Simulation summary

r2SCAN+rVV10 run on barium tin phosphide (BaSn₂P₂) in R3̄m finished: energy cost of the most favourable interchange of two atoms of different species = 1.29 eV
r2SCANh run on lanthanum indium aluminum oxide (La₂₄In₇AlO₄₈) in Cm finished: calculated Eg (with SOC) = 4.22 eV, ρ_calc = 6.29 g/cm3, decomposition energy ΔEd (compound minus competing phases) = 32 meV/atom
r2SCAN run on magnesium iron oxide (MgFe₂O₄) in Fd3̄m, (100) facet finished: r2SCAN-calculated hydrogen adsorption energy ΔE_H = -0.67 eV
revTPSS run on Co2Al5 in P63/mmc finished: cell volume per atom = 13.4 Å3/atom [experiment: volume = 13.67 Å³/atom (diffraction)]
r2SCAN run on barium niobium oxide (Ba₂Nb₅O₉) in P4/mmm, (001) facet finished: E_surf = 1.11 J/m2
HSEsol run on Mg8Hg8Cd16TeSe31 in Cm finished: calculated Eg (with SOC) = 1.36 eV, ρ_calc = 5.77 g/cm3, decomposition energy ΔEd (compound minus competing phases) = 19 meV/atom
DD-r2SCANH with spin-orbit coupling run on copper gallium aluminum sulfide (Cu₂GaAlS₄) in I4̄ finished: calculated energy band gap = 2.83 eV
r2SCAN run on barium molybdenum oxide (Ba₇Mo₄O₁₉) in C2/m finished: calculated energy band gap = 2.53 eV
HSE06 run on KSrP in Pnma finished: calculated energy band gap = 2.21 eV
PBEsol run on TiZn2Ge in P4/mmm finished: shear modulus = 70 GPa, E = 175 GPa
revTPSS run on CrB-type ScSi in Cmcm finished: ΔHf = -0.94 eV atom⁻¹
r2SCAN+rVV10 run on zinc aluminum telluride (ZnAl₂Te₄) in I4̄2m, neutral vacant aluminum site, Al-rich conditions finished: formation enthalpy = 3.54 eV
r2SCAN run on Ca3NiMnO6 in R-3c finished: cell volume per atom = 11.4 Å3/atom
r2SCAN run on LiAu₅Zn₂ intermetallic in Pbam, neutral vacant zinc site, Zn-rich conditions finished: formation enthalpy = 0.88 eV
r2SCAN run on niobium vanadium carbide (Nb₂VC₃) in C2/m finished: shear modulus = 207 GPa, E = 498 GPa
r2SCAN+rVV10 run on ZrSbSe in C2/m finished: ΔHf = -1.08 eV atom⁻¹
HSE06 run on Cs₂Pt(IO₃)₆ in R3̄ finished: calculated energy band gap = 4.04 eV
r2SCAN run on Fe₄Al₃ intermetallic in R3̄m, treated as non-magnetic finished: bulk modulus B = 211 GPa
r2SCAN+rVV10 run on Rb₃Ag₃Bi₂ intermetallic in R3̄m finished: magnetization M = 0.00 Bohr magnetons per atom
r2SCAN+rVV10 run on (110)-oriented ordered Y₂Te₂.₅S₀.₅ surface in C2/m finished: E_surf = 0.54 J/m2
r2SCAN run on FeCo₆Ga₃ intermetallic in P2₁/m, (102̄) facet finished: DFT-r2SCAN H₂O adsorption energy = -0.49 eV, DFT-r2SCAN NH₃ adsorption energy = -0.80 eV, H₂O adsorption energy minus NH₃ adsorption energy with the r2SCAN meta-GGA functional = 0.31 eV
r2SCAN+rVV10 run on (101̄4)-oriented β1-Mg₃In surface finished: workfunction = 3.87 eV
HSE06 run on BaYb2O4 in Pnma finished: calculated smallest direct gap = 4.56 eV
r2SCAN run on Pt₂As₂N in P3̄m1 finished: ρ_calc = 10.25 g/cm3, cohesion energy = 4.34 eV atom⁻¹, DOS at the Fermi level = 0.374 per eV per atom